## Cd$_3$Br$_4$Cl$_2$ (P-1), biaxially strained by -2.4% in the (100) plane
MACE-MPA-0+D3(BJ) (machine-learned potential) results
volume: 26.6 Å³/atom

## HfMoS4 (P-6m2), -1.5% biaxial strain in the (0001) plane, other dimensions held
PBE+D3(BJ) results
energy relative to the unstrained cell: 6.996 meV/atom
mean in-plane stress, positive in tension: -3.806 GPa

## K2NiF4-type ZrSr$_2$O$_4$
PBEsol results
volume: 15.2 Å³/atom

## ordered In$_{0.75}$Ga$_{0.25}$P (P-4m2), under biaxial strain of +1.6% in the (001) plane, other dimensions fixed
MACE-MPA-0+D3(BJ) (machine-learned potential) results
energy relative to the unstrained cell: 6.073 meV/atom
mean in-plane stress, positive in tension: 2.382 GPa

## palladium ditelluride (Pa-3)
r2SCAN+SOC results
volume: 24.7 Å³/atom
observed: PdTe2 (P-3m1): volume 23.90 Å³/atom (113 K, diffraction)

## CoMnLa (Imma)
PET-OMat-S (machine-learned potential) results
bulk modulus: 62 GPa

## Se (Pm-3m)
LDA results
remark: doubtful: it includes the strain energy of another functional's geometry
energy relative to the P3221 structure: 36.80 meV/atom

## Cd$_3$H$_4$O$_5$ (P-3m1)
r2SCAN+D4 results
energy of formation: -1.19 eV/atom

## CdZnTe2 (P3m1)
PBEsol results
energy of formation: -0.37 eV/atom

## fluorite-type lutetium dihydride (Fm-3m), biaxially strained by -2% in the (001) plane
PBEsol results
remark: without LO-TO splitting
top optical phonon: 1231 cm-1
observed: unstrained LuH2 (Fm-3m): highest zone-centre phonon 1200 cm⁻¹ (powder, Raman spectroscopy)

## As4P3Br3, sheet, +2.4% uniaxial strain along a shortest lattice vector, other dimensions held
PBE results
calculated band gap: 0.71 eV

## GaAlCu$_2$S$_4$ (I-4), under biaxial strain of -3% in the (001) plane, other dimensions fixed
PBE0 results
calculated band gap: 3.43 eV

## CuYS2 (I-42d)
PET-MAD-S 1.6 (machine-learned potential) results
lowest optical phonon at the zone centre (negative if imaginary): 46.88 cm⁻¹

## Mo$_2$HfN$_3$ (P-3m1)
PBE results
calculated band gap: 0.00 eV

## rock-salt ZrN (Fm-3m)
PW91 results
bulk modulus: 252 GPa
observed: bulk modulus 249 GPa (cubic rocksalt)

## Ga$_3$P$_2$As (Cm), Cm ordering
PBEsol results
volume: 20.9 Å³/atom

## MoWS$_2$Se$_2$, isolated sheet, strained +2.25% along both in-plane axes
Stillinger-Weber (force field) results
energy relative to the unstrained cell: 12.89 meV/atom
mean in-plane stress, positive in tension: 2.920 N/m

## MoWSe$_2$Te$_2$ (P2$_1$/m), ε_[100] = +1.5%, uniaxial
PBE+D3(BJ) results
density of states within about 0.4 eV of the Fermi level: 0.334 states/eV per atom
energy relative to the unstrained cell: 2.286 meV/atom
uniaxial stress, positive in tension: 2.077 GPa

## BiSb3Te6, sheet, +1% biaxial strain in its plane
PBE results
ionization energy: 5.16 eV

## BiFePb$_2$O$_6$ (Fm-3m), pressure: 4 GPa
PBEsol results
volume: 13.1 Å³/atom

## Re$_3$WO$_{12}$ (Pmm2), ε_[100] = -0.8%, uniaxial
LDA results
remark: doubtful
density of states within about 0.4 eV of the Fermi level: 0.349 states/eV per atom

## zirconium monochloride, isolated sheet
PBEsol results
work function: 3.85 eV

## BiHgLi$_2$ (F-43m)
r2SCAN results
volume: 22.9 Å³/atom

## LiSbOTe (R3m)
SevenNet-l3i5 (machine-learned potential) results
energy of formation: -0.65 eV/atom

## natisite-type lithium vanadyl silicate
PBE+U results
lattice constant a: 6.424 Å
lattice constant c: 4.517 Å
observed: a = 6.355, c = 4.449 Å (293 K, diffraction)

## Cu$_2$AgCo (R-3m)
PBEsol results
net moment: 0.39 μB/atom

## body-centered cubic lithium metal
MEAM (force field) results
volume: 22.0 Å³/atom
observed: volume 21.61 Å³/atom (293 K, diffraction)

## Al$_2$GaN$_3$ (Immm)
SevenNet-l3i5+D3(BJ) (machine-learned potential) results
volume: 8.6 Å³/atom

## alpha-tin monosulfide (Pnma), under biaxial strain of +2.4% in the (100) plane, other dimensions fixed
rVV10 results
lowest optical phonon at the zone centre (negative if imaginary): 35.50 cm⁻¹

## Zn2SeTe (R3m), -2% uniaxial strain along [0001]
Stillinger-Weber (force field) results
lowest optical phonon at the zone centre (negative if imaginary): 76.43 cm⁻¹

## zinc-blende GaSb (F-43m), +1.5% biaxial strain in the (110) plane
revPBE+D3(BJ) results
remark: without LO-TO splitting
top optical phonon: 224 cm-1
observed: GaSb (F-43m): highest zone-centre phonon 226 cm⁻¹ (by Raman scattering, on a bulk sample)

## ordered Ge$_{0.5}$Si$_{2.5}$N$_4$ (Pm), ε_[100] = -1%, uniaxial
PET-OMat-S (machine-learned potential) results
energy relative to the unstrained cell: 0.981 meV/atom
uniaxial stress, positive in tension: -2.810 GPa